First-principles data

Ga₂CaAs₂ (R3̄m, No. 166) by HSE → theoretical least direct gap 0.51 eV
HgGeS (Pmn21) by HSE → theoretical least direct gap 0.33 eV
NiAs-type MgPo (P63/mmc) by HSE → theoretical least direct gap 0.92 eV
LiNbTeSe (P63mc) by HSE → theoretical least direct gap 1.44 eV
ScYSe₃ (Pnma, No. 62) by HSE → theoretical least direct gap 2.38 eV
MoNOF₇ (Cm, No. 8) by HSE → theoretical least direct gap 3.28 eV
Al₃O₇P (P31m, No. 157) by HSE → theoretical least direct gap 7.15 eV
SnCs₅As₂P (P2₁/c, No. 14) by HSE → theoretical least direct gap 1.37 eV, theoretical band gap with spin-orbit coupling 1.26 eV
LaSbSiO₆ (P6₃22, No. 182) by HSE → theoretical least direct gap 6.01 eV
Ti₃Ca₂O₈ (C2/m, No. 12) by HSE → theoretical least direct gap 4.63 eV
cubic hafnium dioxide by HSE → theoretical least direct gap 5.43 eV; vs measured: HfO2 (phase not stated): smallest direct gap 5.9 eV
GaInAg₂Te₄ (I4̄2m, No. 121) by HSE06+D3 → theoretical least direct gap 0.76 eV, theoretical band gap with spin-orbit coupling 0.51 eV, density 6.16 g/cm³, energy above competing phases 18 meV/atom; vs measured: AgGa0.5In0.5Te2 (alloy, I-42d): band gap 1.14 eV (film, optical absorption), band gap 1.16 eV (film, 295 K, optical absorption edge)
NbTiMgLiO₆ (R3, No. 146) by r2SCANh → theoretical least direct gap 5.19 eV, theoretical band gap with spin-orbit coupling 5.16 eV, density 4.23 g/cm³, energy above competing phases 7 meV/atom
dysprosium disulfide (P2₁/c, No. 14) by HSE (remark: 4f levels left out) → theoretical least direct gap 1.86 eV
lanthanum gadolinium oxide (Pna2₁, No. 33) by HSE → theoretical least direct gap 5.91 eV, theoretical band gap with spin-orbit coupling 5.88 eV
YScO2Se (P3m1) by HSE → theoretical least direct gap 3.17 eV